| Crystal | Space group | Case | Functional | Remark | Result | measured |
|---|---|---|---|---|---|---|
| InGaSb2 | P3m1 | biaxially strained by -1% in the (10-10) plane | PET-MAD-S 1.6 (machine-learned potential) | - | strain energy 1.691 meV/atom; average in-plane stress (tensile positive) -0.897 GPa | - |
| Li2Sr | Fd-3m | - | PBEsol | - | formation enthalpy 0.00 eV/atom | - |
| CuGaCr2Se6 | R3 | uniaxially strained by +1% along [0001], zero transverse strain | PBEsol | - | net magnetization 0.43 μB per atom | - |
| SnGe4C | P21 | - | r2SCAN | - | effective mass of electrons 0.08 mₑ | - |
| RbNbF3 | Pm-3m | - | PBEsol | - | mean density of states in a window of roughly ±0.2 eV centred on EF 1.220 states/eV per atom | - |
| InN | - | - | HSE06 | - | calculated smallest valence-to-conduction band gap at the same k-point 0.686 eV | band gap 0.7 eV (wurtzite, 298 K, approximate) |
| TiIrO4 | Cmmm | +0.5% uniaxial strain along [001] | PBE | - | mean density of states in a window of roughly ±0.2 eV centred on EF 0.377 states/eV per atom | - |
| D022 Mn3Ga | I4/mmm | - | PBEsol | - | net magnetization 0.40 μB per atom | saturation moment per atom 0.1 μB (D0_22) |
| CuSbTe2 | P-4m2 | - | PBE+D3(BJ) | - | density ρ 6.711 g cm⁻³; average nearest-neighbour interatomic distance 2.864 Å; a-axis length 4.867 Å; c lattice constant 4.601 Å; Sb-site bond length averaged over the 4 nearest neighbours 2.864 Å | - |
| Ta2Nb3As5 | C2/m | pressurized to 3 GPa | r2SCAN | - | mean density of states in a window of roughly ±0.2 eV centred on EF 0.535 states/eV per atom | - |
| 2H-MoTe2 | P63/mmc | - | rev-vdW-DF2 | - | lowest Γ-point phonon frequency excluding acoustic modes (imaginary reported as negative) 24.59 1/cm | - |
| CeHfN2 | P4/mmm | - | PET-OMat-S (machine-learned potential) | - | formation enthalpy -1.55 eV/atom | - |
| FeCoPd2B2 | Fmm2 | - | PET-OMat-S (machine-learned potential) | - | cell volume per atom 10.6 Å^3/atom | - |
| CuTlSe2 | I-42d | -2.25% biaxial strain in the (110) plane | SCAN | - | strain energy 8.009 meV/atom; average in-plane stress (tensile positive) -2.157 GPa | - |
| W3ZrSe4Te4 | P3m1 | - | LDA | - | calculated VBM–CBM gap 0.00 eV | - |
| Ag3Pd3GaSb | R3m | - | PBE | - | formation enthalpy -0.13 eV/atom | - |
| h-BN | - | initialized in the P63/mmc phase | vdW-DF-C09 | - | G_VRH 105.5 GPa; E_VRH 260.5 GPa; energy difference ΔE with respect to the P-6m2 phase 2.66 meV/atom | Young's modulus 84 GPa (h-BN, ceramic, 298 K); BN (zincblende, F-43m): shear modulus 399 GPa (single crystal, Brillouin scattering) |
| CoRhAl2 | P4/mmm | - | PBE | - | density ρ 7.059 g cm⁻³; average nearest-neighbour interatomic distance 2.523 Å; a-axis length 2.948 Å; c lattice constant 5.842 Å; Rh-site bond length averaged over the 8 nearest neighbours 2.591 Å | - |
| Ni2V2N | P4/mmm | - | PBEsol | - | cell volume per atom 10.7 Å^3/atom | - |
| Mn6IrAu | P-6m2 | - | MACE-MPA-0 (machine-learned potential) | - | lowest Γ-point phonon frequency excluding acoustic modes (imaginary reported as negative) 68.18 1/cm | - |
| HgZnGaSb2 | P2/m | - | PBEsol | - | mean density of states in a window of roughly ±0.2 eV centred on EF 0.423 states/eV per atom | - |
| YPdAlO4 | I4mm | - | PBE | - | density ρ 5.311 g cm⁻³; average nearest-neighbour interatomic distance 2.013 Å; a-axis length 3.857 Å; c lattice constant 12.03 Å; Al-site bond length averaged over the 4 nearest neighbours 1.941 Å | - |
| PbCdSe2 | P3m1 | - | PET-OMAD-S (machine-learned potential) | without LO-TO splitting | highest optical phonon frequency at Γ 177 1/cm | - |
| Ba3SnTi2O9 | P4/mmm | +0.8% uniaxial strain along [001] | PBE | - | cell volume per atom 13.7 Å^3/atom | - |
| AlVO4 | I41/a | - | PBEsol+U | - | direction-averaged hole mass mh (harmonic mean) 1.492 mₑ | - |
| BaSrHf2O6 | Amm2 | - | WC | doubtful | direction-averaged hole mass mh (harmonic mean) 1.201 mₑ | - |
| BO2N | Pmm2 | - | PBE+D3 | - | calculated VBM–CBM gap 0.34 eV | - |
| CsBa2PI2 | P-6m2 | +3.38% shear strain between [0001] and [11-20] | PBE+D3 | - | effective mass of electrons 0.32 mₑ | - |
| SnGe | Imm2 | biaxially strained by -1% in the (010) plane | r2SCAN | doubtful | mean density of states in a window of roughly ±0.2 eV centred on EF 0.066 states/eV per atom | - |
| cubic perovskite BaRuO3 | Pm-3m | +1.5% [110]/[001] shear strain | PBEsol | - | mean density of states in a window of roughly ±0.2 eV centred on EF 0.677 states/eV per atom; spin polarization P close to the Fermi level 3.70 %; largest on-site spin moment 0.648 Bohr magnetons; strain energy 0.821 meV/atom; shearing stress (τ) 1.389 GPa | - |
| Ba2CaMoO6 | Fm-3m | - | PBEsol | - | a-axis length 8.364 Å; density ρ 5.751 g cm⁻³; average nearest-neighbour interatomic distance 2.162 Å | a = 8.378 Å (cubic rock-salt-ordered double perovskite, 300 K, synchrotron X-ray and TOF neutron powder diffraction) |
| NiAuAg6In4 | Cm | -1% biaxial strain in the (010) plane | r2SCAN | - | distance from indium to the furthest atom in its first coordination sphere 3.236 Å; lattice strain Δd/d0 of the (010) planes 1.054 % | - |